DFT results

Within r2SCAN, Mn6BSi2 (space group P-62m) (no spin) is found to have an a of 6.257 angstrom, a unit cell dimension c of 2.690 angstrom, a D_calc of 7.221 g cm⁻³ and a mean nearest-neighbour distance of 2.242 angstrom.
Within rVV10, C10H8Cl2AgI2N2 (space group P-1) (biaxially strained by -2.4% in the (001) plane) is found to have a cell volume per atom of 13.3 Å³/atom.
MoWSi4 (space group P4/nmm) was studied in TM, where its DOS within ~0.4 eV of EF equals 0.107 states/eV per atom.
Within HSEsol, C5H12N2S (space group P21/c) (at 2 gigapascals) is found to have a calculated Eg^dir of 5.117 eV and a directional harmonic mean hole mass ⟨1/mh*⟩⁻¹ of 3.115 m_0.
Within PBEsol, the Ta-Mo-Ru-Co compound TaMoRu3Co3 (space group P-4m2) is found to have a DOS within ~0.2 eV of EF of 0.929 states/eV per atom.
Within LDA, the Fe-Au compound Fe3Au2 (space group P4/mmm) (with the lattice vectors of Fe3Ni2) is found to have a net spin moment of 1.01 μ_B/atom.
Within PBEsol, the Sc-Pd-Pb compound Sc2Pd2Pb (space group P4/mbm) (biaxially strained by +3% in the (110) plane) is found to have a DOS within ~0.2 eV of EF of 0.588 states/eV per atom and a ⟨σ∥⟩ (tension positive) of 3.977 GPa.
Within PBEsol, Fe6SnSi (space group P4/mmm) (no spin) is found to have a DOS within ~0.2 eV of EF of 2.000 states/eV per atom and an energy relative to the ferromagnetically initialized state of 215.0 meV per Fe atom.
Within mBEEF, the Zr-Fe-Rh compound Zr2FeRh (space group Fm-3m) is found to have a DOS within ~0.2 eV of EF of 0.478 states/eV per atom, a Fermi velocity averaged over the Fermi surface of 4.777 10⁵ m/s, a spin polarization around the Fermi energy of 48.10 % and a maximum local spin moment of 1.915 Bohr magnetons.
Cs2TlPO4 (space group Imm2) was studied in MGGAC (remark: doubtful), where its directional harmonic mean hole mass ⟨1/mh*⟩⁻¹ equals 3.078 m_0.
the Mn-Au-Sn compound MnAu2Sn (space group Fm-3m) (uniaxial [111] strain of +1.5%) was studied in MS1, where its net spin moment equals 1.08 μ_B/atom.
C2H6IN (space group Pbca) was studied in r2SCAN+D3(BJ)-ATM, where its electron band mass equals 2.40 m_0.
MgAg2SiTe4 (space group I-42m) (-0.5% uniaxial strain along [110]) was studied in r2SCAN, where its directional harmonic mean hole mass ⟨1/mh*⟩⁻¹ equals 0.291 m_0, its E_strained − E_unstrained equals 0.106 meV per atom and its stress along the uniaxial loading direction (positive for tension) equals -0.206 GPa.
Within PBEsol, Hg7S2Te5 (space group R3m) is found to have a calculated E_gap of 0.00 eV.
CuO2F (space group C2221) was studied in r2SCAN+D3(BJ), where its DOS within ~0.2 eV of EF equals 0.145 states/eV per atom.
Within r2SCAN, CuBSSe (space group Cc) is found to have a directional harmonic mean hole mass ⟨1/mh*⟩⁻¹ of 0.400 m_0.
the Fe-Ir compound Fe4Ir (space group I4/m) was studied in PET-OMat-S (machine-learned potential), where its cell volume per atom equals 12.4 Å³/atom.
Within WC, the V-Ir-Rh-Co compound VIrRhCo (space group Pmmm) (at 2 gigapascals) is found to have a DOS within ~0.2 eV of EF of 0.621 states/eV per atom and a Fermi velocity averaged over the Fermi surface of 4.099 10⁵ m/s.
Hf2MoSe3Te3 (space group P3m1) was studied in HSE06 (remark: doubtful: it includes the strain energy of another functional's geometry), where its formation energy from the elements equals -0.93 eV atom⁻¹.
Si (space group Pm-3m) (+1.5% biaxial strain in the (001) plane) was studied in PET-MAD-S 1.6 (machine-learned potential), where its cell volume per atom equals 16.1 Å³/atom. In the lab, unstrained Si (Fd-3m) shows a volume of 20.02 Å³/atom (298 K, diffraction).
Within r2SCAN, CoGe (space group F-43m) is found to have a DOS within ~0.2 eV of EF of 0.584 states/eV per atom, a Fermi velocity averaged over the Fermi surface of 5.206 10⁵ m/s and an energy difference ΔE with respect to the C2/m phase of 725.1 meV per atom.
Within PBEsol, aluminum hafnium niobium oxide (AlHf2NbO8) (space group I-4m2) (biaxially strained by -2.4% in the (001) plane) is found to have a cell volume per atom of 11.7 Å³/atom.
magnesium zinc silicide (MgZnSi) (space group P63/mmc) was studied in HSE06, where its bulk modulus equals 63 GPa.
ruthenium nickel germanide (RuNi7Ge4) (space group P-3m1) was studied in r2SCAN, where its formation energy from the elements equals -0.22 eV atom⁻¹.